DFT results

[PBE+D3(BJ)] TaMoS2Se2 (#187): ΔHf = -0.86 eV/atom
[PBEsol] beryllium copper hydride (Be2CuH6) (#21): ρ = 2.097 g/cm3, mean NN distance = 1.467 Å, length of lattice vector a = 4.388 Å, lattice constant b = 6.004 Å, lattice constant c = 5.269 Å, average nearest-neighbor distance at the 4-coordinate Cu site = 1.571 Å
[r2SCAN] intermetallic MnFePdNi9 (#38) (remark: doubtful: it includes the strain energy of another functional's geometry): ΔHf = -0.09 eV/atom
[PBE] bismuth ruthenium iron oxide (Bi2RuFeO6) (#146), under biaxial strain of -1.5% in the (0001) plane: net magnetic moment μ = 0.39 μ_B/atom
[r2SCAN+D4] beta-indium(II) selenide (#194), under biaxial strain of -0.8% in the (0001) plane: computed minimum direct band gap = 1.038 eV [expt.: unstrained InSe (P63/mmc): band gap 1.27 eV (300 K, optical absorption)]
[vdW-DF-C09] NBT (#123): computed minimum direct band gap = 2.325 eV [expt.: Bi0.5Na0.5TiO3 (rhombohedral perovskite, R3c): band gap 3.3 eV]
[PBE+U] lithium vanadium zinc oxide (Li3V8ZnO16) (#115): maximum site-projected spin moment = 1.650 μ_B
[PBEsol] molybdenum iridium germanide (MoIrGe2) (#4): atomic volume = 14.9 Å3/atom
[PW91] potassium magnesium arsenide (KMgAs) (#129): K0 = 27 GPa
[PBE] Si7Ge (P-43m): ρ = 2.686 g/cm3, mean NN distance = 2.377 Å, length of lattice vector a = 5.501 Å, average nearest-neighbor distance at the 4-coordinate Ge site = 2.410 Å
[WC] Cd2AsCl (#166): computed Eg = 0.00 eV
[PET-OMAD-S (machine-learned potential)] Zr2HfTaGe4 (Pmmm): atomic volume = 18.0 Å3/atom
[LDA] intermetallic AgCu3InBi (#187): computed Eg = 0.00 eV
[PET-OMAD-S (machine-learned potential)] magnesium palladium oxide (Mg2Pd3O8) (#186): C44 = 42.64 GPa, Poisson's ratio (Hill) = 0.323, longitudinal wave speed cL in a polycrystal = 5.931 km/s, polycrystalline transverse sound velocity = 3.034 km/s, elastic Debye temperature θD = 453.9 K
[WC] GaAlN2 (P4/mmm), +1.6% biaxial strain in the (001) plane, other dimensions held: strain energy Es = 7.053 meV per atom
[WC] scandium gallium boride (Sc3GaB) (#221), P = 6 GPa: electronic density of states near the Fermi level (within about 0.2 eV) = 1.173 states/eV per atom